Calculated properties

When tetragonal CeNH (P4/nmm, no. 129) is calculated with r²SCAN, the crystallographic density Dx is 5.99 g/cm³, the formation energy with respect to competing phases is 33 meV/atom and the crystal binding energy relative to isolated atoms is 4.86 eV/atom.

When a (110)-oriented tetragonal Pd₂OCl₂ surface (I4₁/amd, no. 141) is calculated with r²SCAN, the specific surface energy is 0.53 J/m².

We ran rev-vdW-DF2 on rhombohedral SnGeO₃ (R3̄, no. 148) and found that its atomic volume is 15.2 Å3/atom.

We ran time-dependent LDA on trigonal Li₂SeCl₆ (P3̄1m, no. 162) and found that its main EELS peak energy (TDDFT) is 22.5 eV.

We ran rev-vdW-DF2 on trigonal TlPb₃Se₃F (P3m1, no. 156) and found that its net magnetic moment μ is 0.00 μB/atom.

We ran PBEsol on orthorhombic TlCuThTe₃ (Cmcm, no. 63) and found that its atomic volume is 30.8 Å3/atom.

When hexagonal Hf₃Zr₄Zn (P6̄m2, no. 187) is calculated with r²SCAN, the atomic volume is 21.9 Å3/atom.

We ran r²SCAN on orthorhombic ScCoSn (Pnma, no. 62) and found that its atomic volume is 18.5 Å3/atom.

We ran r²SCAN on orthorhombic Zr₃B₄ (Immm, no. 71) (remark: the magnetic order is undecided) and found that its net magnetic moment μ is 0.04 μB/atom.

We ran a calculation of masses (PBEsol's bands fitted to HSE06's, with spin-orbit coupling) on defect chalcopyrite CdIn₂Te₄ (I4̄, no. 82) (carriers: electrons) and found that its minimum vertical separation between the two lowest conduction bands near the CBM (HSE06) is 0.63 eV.

We ran a learned potential, at 300 K with vibrations, on a structure that the potential relaxed and DFT didn't on A15 Zr₃Sn and found that its vibrationally corrected equilibrium volume at 300 K (machine learning interatomic potential) is 22.06 Å3/atom. In the lab, it shows a volume of 22.31 Å³/atom (diffraction).

When rhombohedral KGeBr₃ (R3c, no. 161) is calculated with HSE06, the calculated smallest direct band-gap energy Eg,dir is 2.33 eV.

When hexagonal Lu₃Si₃B₂H (P6̄2m, no. 189) is calculated with phonons alone in PBEsol, at 300 K, the electron mean free path at 300 K is 6.3 nm.

When cubic Na₅Sn (F4̄3m, no. 216) is calculated with r²SCAN, the crystallographic density Dx is 2.16 g/cm³, the formation energy with respect to competing phases is 182 meV/atom, the crystal binding energy relative to isolated atoms is 1.43 eV/atom and the D(EF) is 0.51 per eV per atom.

When trigonal Pb₂Al₂Te₅ (P3̄m1, no. 164) is calculated with r2SCAN+rVV10, the net magnetic moment μ is 0.00 μB/atom.

When orthorhombic Fe₄O₅ (Cmcm, no. 63) is calculated with r2SCAN+U (remark: the magnetic order is undecided), the net magnetic moment μ is 0.00 μB/atom.

When O3-LiFeO₂ is calculated with a learned potential, quasi-harmonic to first order, on a structure that the potential relaxed and DFT didn't, the αL (directional avg., 300 K, ML potential) is 15.2 10⁻⁶/K, the average Grüneisen parameter at 300 K from a machine-learning potential is 1.60, the (∂P/∂T)_V at 300 K from a machine-learned interatomic potential is 5.71 MPa/K, the αa(300 K) from a machine-learned interatomic potential is 12.5 10⁻⁶/K, the linear thermal expansion coefficient along the b axis at 300 K from a machine-learned potential is 12.5 10⁻⁶/K and the axial thermal expansivity (1/c)(dc/dT) at 300 K from an ML potential is 20.5 10⁻⁶/K.

We ran r2SCAN with independent particles and HSE06's gap, at long wavelengths on tetragonal SnF₂ (P4/nmm, no. 129) and found that its IPA birefringence Δn(0) in the static limit is 0.087 and its long-wavelength refractive index (IPA) is 1.75.

We ran r2SCAN with independent particles and HSE06's gap, where absorption reaches 1 per μm on orthorhombic SiBr₂ (Pnma, no. 62) (gap: HSE06, wavelength: 282, thickness: 500) and found that its absorption onset (α = 1 μm⁻¹) is 2.65 eV.

We ran r²SCAN on rhombohedral InGeP (R3m, no. 160) and found that its net magnetic moment μ is 0.00 μB/atom.

We ran r²SCAN on monoclinic Nb₆Cu₄Ga₃ (C2/m, no. 12) and found that its enthalpy of formation is -0.25 eV/atom.

When rhombohedral NiSi₄ (R3m, no. 160) is calculated with PBEsol, the enthalpy of formation is -0.16 eV/atom.

When orthorhombic CuSi₂P₃ (Cmc2₁, no. 36) is calculated with HSE06, the calculated smallest direct band-gap energy Eg,dir is 1.64 eV.

We ran r²SCAN on monoclinic Li₂TmCuO₄ (C2/m, no. 12) and found that its enthalpy of formation is -2.20 eV/atom.